Task: estimate the HSE06+D3(BJ) result for NbSn3S7Se in P3m1.
Answer: density of states N(E) averaged over approximately E_F ± 0.4 eV 0.139 states/eV per atom

Q: What does r²SCAN give for a rhodium substitutional on iridium in IrLaO4 in P21/c (1 in 4) (remark: doubtful: differences from other cells or methods may come from unequal k-meshes, smearings or other settings)?
A: The largest local magnetic moment (spin contribution) is 1.002 Bohr magnetons.

Task: estimate the r²SCAN result for VNi3 in Pmmn.
Answer: mean atomic volume 11 Å3/atom
Measurements on VNi3 (I4/mmm) find a volume of 11.14 Å³/atom (diffraction).

Q: What does PBEsol give for a neutral missing platinum atom (6-fold site) in AlPtTh in P31m (54-atom cell, from the pure elements)?
A: The defect formation energy is 4.3 eV.

Q: What does AM05 give for TiCoSi in P-62m?
A: The density of states N(E) averaged over approximately E_F ± 0.4 eV is 0.693 states/eV per atom.

Task: estimate the PBEsol result for RuAl12 in Im-3.
Answer: compression modulus 100 GPa

Task: estimate the r²SCAN result for the (100) surface of IrRh2Zn in I4/mmm (5.7 Å film).
Answer: density of states N(E) averaged over approximately E_F ± 0.2 eV 1.333 states/eV per atom

Q: What does vdW-DF-C09 give for neutral interstitial manganese in CrMnCsF6 in P312 (27-atom cell, from the pure elements) (remark: doubtful: it includes the strain energy of another functional's geometry)?
A: The defect formation energy is 2.8 eV.

Task: estimate the r²SCAN result for a neutral Rb vacancy in Rb2NaRhBr6 in P-3m1 (30-atom cell).
Answer: net spin magnetic moment per cell 1 Bohr magnetons and largest local magnetic moment (spin contribution) 0.213 Bohr magnetons

Task: estimate the PBEsol result for the (110) surface of Al4NiRh5 in P4/mmm (4.2 Å film).
Answer: calculated E_gap 0.0 eV

Q: What does HSE06@PBE give for Rb8SiGeO8 in P1?
A: The calculated E_gap is 4.1 eV.

Task: estimate the HSE06 result for Ge substituting for In in ZnIn2 in Fm-3m (1 in 16) (remark: doubtful: it includes the strain energy of another functional's geometry).
Answer: ΔE_sub 0.5 eV

Task: estimate the r²SCAN result for the (001) surface of ScY4La4 in I4/mmm (7.6 Å film).
Answer: work function φ 2.8 eV

Q: What does TM give for a neutral Cs vacancy in CsCuS in Cmcm (36-atom cell)?
A: The net spin magnetic moment per cell is 1 Bohr magnetons and the largest local magnetic moment (spin contribution) is 0.073 Bohr magnetons.

Q: What does PET-MAD-S 1.6 (machine-learned potential) give for a tin substitutional on magnesium in MgLa2CBi in P4/mmm (1 in 6)?
A: The ΔE_sub is 0.6 eV.

Q: What does PBEsol give for Sn2In3Sr3GeH3 in R3?
A: The v_L (polycrystal) is 3.809 km s⁻¹, the polycrystalline transverse sound velocity is 2.290 km s⁻¹ and the θ_D from the mean sound velocity is 266.0 K.